Simulation summary

Crystal; Symmetry; Case; Theory; Remark; Result; lab value
MnP-type manganese arsenide; -; -; PBE; not the ground state; "D_calc 7.040 g/cm3; mean nearest-neighbour distance 2.436 angstrom; cell parameter a 5.623 angstrom; lattice constant b 3.539 angstrom; unit-cell parameter c 6.158 angstrom; average nearest-neighbor distance at the 6-coordinate Mn site 2.517 angstrom"; "a = 5.723, b = 3.672, c = 6.367 Å (diffraction, on the paper's own axes); MnAs (phase not stated): density = 6.18 g/cm³ (hexagonal)"
HfCo₆Ge₃Si₃; P6̄m2, #187; uniaxially strained by +0.75% along [112̄0]; MACE-MPA-0 (machine-learned potential); -; "strain energy E_s 0.576 meV/atom; σ_uniaxial (tensile > 0) 1.925 GPa"; -
GaAl₂P₃; Cmc2₁, #36; 44% unlike-species pairs, Cmc21 ordering; HSE06@PBE; -; calculated energy band gap 2.49 eV; -
corundum-type titanium(III) oxide; -; -; PBEsol; -; "D_calc 4.679 g/cm3; mean nearest-neighbour distance 1.999 angstrom; cell parameter a 5.044 angstrom; unit-cell parameter c 13.89 angstrom; average nearest-neighbor distance at the 6-coordinate Ti site 2.028 angstrom"; density = 4.49 g/cm³ (corundum), a = 5.126, c = 13.878 Å (diffraction)
WGeSi; I4mm, #107; ε_biax = +1.5% in the (001) plane; PET-MAD-S 1.6 (machine-learned potential); -; "strain energy E_s 7.939 meV/atom; average of the two in-plane principal stresses (tension taken as positive) 5.804 GPa"; -
Co₄GeSi₃; Pm, #6; -; PET-OMat-S (machine-learned potential); -; formation energy from the elements -0.42 eV/atom; -
PbSi₅Ge₆; Cm, #8; -; PBE; -; density of electronic states g(E) within roughly 0.4 eV on either side of the Fermi level 0.072 states/eV per atom; -
HfTiSi2O8; Immm; -; PBEsol+U; -; calculated energy band gap 1.58 eV; -